Calculated properties

ordered LiI0.5Br0.5 in P4/mmm, #123
functional: PET-OMat-S (machine-learned potential)
energy of formation: -1.45 eV/atom

GeSb2STe3, two-dimensional structure
functional: rVV10
remark: doubtful
electron affinity: 4.29 eV

Al2O3 in R3m
functional: GGA-PBEsol
bulk modulus: 223 GPa
expt.: Al2O3 (phase not stated): bulk modulus 263 GPa

α-NaOH in Cmcm, started as Cmcm
functional: GGA-PBE
calculated smallest direct gap: 2.867 eV

δ-TaN in Fm-3m
functional: revPBE
volume: 10.9 Å³/atom
expt.: TaN (P6/mmm): volume 11.31 Å³/atom (diffraction)

CdO in P42/mnm
functional: optB88-vdW
bulk modulus: 84 GPa
expt.: CdO (Fm-3m): bulk modulus 140 GPa

NbMoS3Se in P3m1, #156
functional: MACE-MPA-0 (machine-learned potential)
remark: doubtful: it includes the strain energy of another functional's geometry
energy of formation: -0.86 eV/atom

MoGeSi in I4mm, #107, (001) plane strained biaxially by -1%
functional: PET-MAD-S 1.6 (machine-learned potential)
energy relative to the unstrained cell: 3.722 meV/atom
mean in-plane stress, positive in tension: -4.215 GPa

Ta2Nb2V2C5N in Pm, -1% biaxial strain in the (001) plane
functional: GGA-PBEsol
volume: 10.8 Å³/atom

Zn4SSeTe2 in P3m1
functional: PET-OMat-S (machine-learned potential)
lowest optical phonon at the zone centre (negative if imaginary): 34.03 cm⁻¹

ZrSiC2 in P63mc, #186, uniaxially strained by -1.5% along [0001]
functional: r²SCAN
lowest optical phonon at the zone centre (negative if imaginary): 26.13 cm⁻¹
mean electronic relative permittivity: 12.03
long-wavelength refractive index (mean over directions): 3.468

hcp elemental cadmium in P63/mmc, #194, uniaxial [11-20] strain of +2.25%, laterally clamped
functional: GGA-PBEsol
density of states within about 0.2 eV of the Fermi level: 0.297 states/eV per atom
mean Fermi velocity: 11.99 10⁵ m/s
energy relative to the unstrained cell: 2.277 meV/atom
uniaxial stress, positive in tension: 1.884 GPa